Computed values

LDA gives tetragonal PbTiO3 a volume per atom of 12.0 Å³/atom. Experimentally, it has a volume of 12.67 Å³/atom (158 K, diffraction).
PBEsol predicts that CoNiAu2Sn4 (P2/m, monoclinic) (+2% biaxial strain in the (100) plane) has a volume per atom of 19.6 Å³/atom.
PBEsol predicts that GaB4P4As (R3m, rhombohedral) has a volume per atom of 13.4 Å³/atom.
PBE gives Mg5Zn3S7Se (P3m1, trigonal) a volume per atom of 22.4 Å³/atom.
MACE-MPA-0 (machine-learned potential) gives GeSi2C3 (P63mc) (-1.6% biaxial strain in the (11-20) plane) a volume per atom of 10.9 Å³/atom.
rev-vdW-DF2 predicts that AlB5N6 (P-62m) has a volume per atom of 9.6 Å³/atom.
PBE gives ordered Sn0.5Si0.5O2 (Cmmm, orthorhombic) (-0.8% biaxial strain in the (100) plane) a volume per atom of 10.1 Å³/atom.
r2SCAN predicts that Lu2Hf2O7 pyrochlore has a volume per atom of 12.6 Å³/atom.
revTPSS predicts that beta-NiZn (Pm-3m, cubic) has a volume per atom of 11.2 Å³/atom. When NiZn (Pm-3m) is measured, the volume is 12.30 Å³/atom (diffraction).
SevenNet-0 (machine-learned potential) predicts that InGaPAs (P3m1, trigonal) has a volume per atom of 24.9 Å³/atom.
SevenNet-l3i5 (machine-learned potential) gives tetragonal Mo2N a volume per atom of 12.2 Å³/atom. When it is measured, the volume is 11.76 Å³/atom (diffraction).
GFN1-xTB (tight binding) gives rock-salt VC (Fm-3m) (+1.6% biaxial strain in the (001) plane) a volume per atom of 9.0 Å³/atom. In the lab, unstrained VC (Fm-3m) shows a volume of 9.14 Å³/atom (diffraction).
vdW-DF-cx gives AuAg9InSb (Pm, monoclinic) a volume per atom of 18.1 Å³/atom.
rev-vdW-DF2 predicts that ordered SnS0.25Se0.75 (Pmm2, orthorhombic) has a volume per atom of 26.1 Å³/atom.
r2SCAN predicts that Ba2ScTaO6 (Pmm2, orthorhombic) (+1.5% uniaxial strain along [100]) has a volume per atom of 14.2 Å³/atom.
PBE gives δ1-MoN (+2% uniaxial strain along [1-100]) a volume per atom of 10.3 Å³/atom. Experiment gives unstrained MoN (P63mc) a volume of 10.01 Å³/atom (diffraction).
PBEsol predicts that Ga2Al2B3As7 (I-4m2, tetragonal) (-2.4% uniaxial strain along [100]) has a volume per atom of 18.3 Å³/atom.
PBE predicts that CsAuF2 (R-3m, rhombohedral) has a volume per atom of 21.0 Å³/atom.
r2SCAN+D3(BJ) predicts that Cd4Zn2S5Te (P3m1, trigonal) (at 2 GPa) has a volume per atom of 23.8 Å³/atom.
PET-MAD-S 1.6 (machine-learned potential) gives rock-salt SrTe (Fm-3m) a volume per atom of 37.4 Å³/atom.
PBEsol predicts that CoCrTe4 (P2_1/c, monoclinic) (remark: doubtful) has a volume per atom of 21.1 Å³/atom.
PBE+D3(BJ) gives CuBr-IV (P4/nmm) (+2.25% biaxial strain in the (001) plane) (remark: doubtful: the cell may not be fully relaxed) a volume per atom of 21.0 Å³/atom. In the lab, unstrained CuBr (F-43m) shows a volume of 23.03 Å³/atom (diffraction).
PBE gives Ba3WS6 (Fm-3m, cubic) (at 6 GPa) a volume per atom of 26.5 Å³/atom.
PBEsol gives Ni10Zn3Si3 (Amm2, orthorhombic) (+0.75% biaxial strain in the (010) plane) a volume per atom of 11.0 Å³/atom.
PBEsol gives AuGaSbCl (R3m, rhombohedral) (at 1.5 GPa) a volume per atom of 22.8 Å³/atom.
PBEsol gives FeCoNi2 (Pmma, orthorhombic) (+1.6% biaxial strain in the (001) plane) a volume per atom of 10.8 Å³/atom.
PBEsol predicts that Y2VPO8 (I-4m2, tetragonal) has a volume per atom of 12.5 Å³/atom.
GFN1-xTB (tight binding) predicts that ordered In0.5Al0.5P (F-43m, cubic) has a volume per atom of 23.8 Å³/atom.
PBE+D3(BJ) predicts that Ta2MoReS8 (Cm, monoclinic) (-1.2% biaxial strain in the (100) plane) has a volume per atom of 17.4 Å³/atom.
PBEsol gives Er (Fm-3m, cubic) (-1.6% uniaxial strain along [001]) a volume per atom of 30.2 Å³/atom. When unstrained Er (P63/mmc) is measured, the volume is 30.64 Å³/atom (diffraction).
PET-OMat-S+D3(BJ) (machine-learned potential) gives Ga2Al5As7 (C2, monoclinic) (+3% biaxial strain in the (100) plane) a volume per atom of 23.6 Å³/atom.
PBE gives zinc-blende GaAs (F-43m, cubic) a volume per atom of 23.7 Å³/atom. As measured, GaAs (F-43m) has a volume of 22.59 Å³/atom (diffraction).